Calculated properties

r2SCAN gives BLaMnO4 in Pnma a formation energy per atom of -2.86 eV atom⁻¹.
r²SCAN+rVV10 gives B6P in R-3m a formation energy per atom of -0.33 eV atom⁻¹. Experiment gives it a formation enthalpy of -129.7 kJ/mol, or -0.19204 eV/atom (298 K, from white phosphorus; uncertainty up to 25 kcal/mol; assumed Debye temperature used, vapour equilibrium).
PBE predicts that AuBaSe3Sm in Cmcm has a formation energy per atom of -1.53 eV atom⁻¹.
r2SCAN predicts that OsRe2Ti in Cmcm has a formation energy per atom of -0.09 eV atom⁻¹.
r²SCAN+U+rVV10 gives Br2Cl2TiV in P2/c a formation energy per atom of -1.40 eV atom⁻¹.
r²SCAN+rVV10 gives Lu2Te4Yb in Cmmm a formation energy per atom of -1.55 eV atom⁻¹.
r²SCAN+D4 predicts that Br7NP2 in C2 has a formation energy per atom of -0.35 eV atom⁻¹.
r²SCAN+rVV10 gives CuZrF6 in I4/m a formation energy per atom of -3.17 eV atom⁻¹.
r2SCAN predicts that As3GeNaRh6 in P-6m2 has a formation energy per atom of -0.60 eV atom⁻¹.
r2SCAN gives Ba2MgCoO6 in Fm-3m a formation energy per atom of -2.11 eV atom⁻¹.
r²SCAN+U gives CrMnO6W in Pc a formation energy per atom of -2.19 eV atom⁻¹.
HSEsol predicts that BiCuRb2 in Cmcm has a formation energy per atom of -0.28 eV atom⁻¹.
r2SCAN gives CsF4Ho in C2/m a formation energy per atom of -3.99 eV atom⁻¹.
r²SCAN+U gives FeO7SbSm2 in Imma a formation energy per atom of -2.77 eV atom⁻¹.
PBE predicts that BaPt in Pm-3m has a formation energy per atom of -0.68 eV atom⁻¹.
PBE predicts that V in Im-3m has a formation energy per atom of 0.00 eV atom⁻¹.
r2SCAN gives AcAl2Si2 in I4/mmm a formation energy per atom of -0.36 eV atom⁻¹.
r²SCAN+rVV10 gives ClLiO4 in Cmcm a formation energy per atom of -0.71 eV atom⁻¹. Experiment gives ClLiO4 (Pnma) a formation enthalpy of -381 kJ/mol, or -0.6581 eV/atom (298.15 K, evaluated thermochemical table).
r2SCAN predicts that AlRhTh in P-62m has a formation energy per atom of -0.95 eV atom⁻¹.
r2SCAN predicts that CaCoN2Sr in C2/m has a formation energy per atom of -0.71 eV atom⁻¹.
r2SCAN predicts that Be4CMgN2 in R-3m has a formation energy per atom of -0.86 eV atom⁻¹.
r2SCAN predicts that F6SrTh in C2/m has a formation energy per atom of -4.40 eV atom⁻¹.
r2SCAN predicts that ErGeRh in Pnma has a formation energy per atom of -1.08 eV atom⁻¹.
r²SCAN+rVV10 predicts that Hg2BrCl in I4mm has a formation energy per atom of -0.61 eV atom⁻¹.
HSEsol gives I2S2Sn3 in C2/m a formation energy per atom of -0.44 eV atom⁻¹.
PBE predicts that PrCu2Ge2 in I4/mmm has a formation energy per atom of -0.54 eV atom⁻¹.
PBE gives MnO4W in F-43m a formation energy per atom of -1.97 eV atom⁻¹. In the lab, MnO4W (monoclinic, P2/c) shows a formation enthalpy of -1305 kJ/mol (298 K).
r2SCAN predicts that Ca3Ge8K2 in R-3m has a formation energy per atom of -0.39 eV atom⁻¹.
r²SCAN+U gives Ba4Mo2O7 in C2/m a formation energy per atom of -2.59 eV atom⁻¹.
r2SCAN gives Hf2S2Ti3 in C2/m a formation energy per atom of -0.91 eV atom⁻¹.
r²SCAN+rVV10 gives Bi2S13Zr5 in R-3m a formation energy per atom of -1.42 eV atom⁻¹.
r2SCAN predicts that FeK3O4 in P2_1/m has a formation energy per atom of -1.61 eV atom⁻¹.